Computed values

## (110)-oriented cubic W3V surface (#225), thickness t = 6.6 Å
LDA results
remark: doubtful
mean density of states in a window of roughly ±0.2 eV centred on EF: 1.032 states/eV per atom

## (010)-oriented orthorhombic Al6Cu2RuW surface (#38), thickness t = 6.4 Å
r2SCAN+SOC results
remark: doubtful
mean density of states in a window of roughly ±0.2 eV centred on EF: 0.426 states/eV per atom

## orthorhombic SnGaAg14 (#38)
r2SCAN+D3(BJ)-ATM results
mean density of states in a window of roughly ±0.4 eV centred on EF: 0.271 states/eV per atom

## (100)-oriented tetragonal CuSrSeF surface (#129), thickness t = 8.0 Å
N12-SX results
calculated lowest direct band-gap energy E_dir: 2.203 eV
expt.: CuSrSeF (P4/nmm): band gap = 2.8 eV (film, UV-vis-NIR optical transmission)

## monoclinic V2CdCaO7 (#5)
PBEsol results
static dielectric constant: 11

## LiCrBr4, sheet
r2SCAN results
ionization potential (IP): 6.7 eV

## (010)-oriented orthorhombic Ni3RhSi2 surface (#26), thickness t = 6.9 Å
PBEsol results
mean density of states in a window of roughly ±0.2 eV centred on EF: 0.413 states/eV per atom

## trigonal FeTa2K3O9 (#164)
r2SCAN+rVV10 results
largest local spin magnetic moment μ_spin: 2.367 μ_B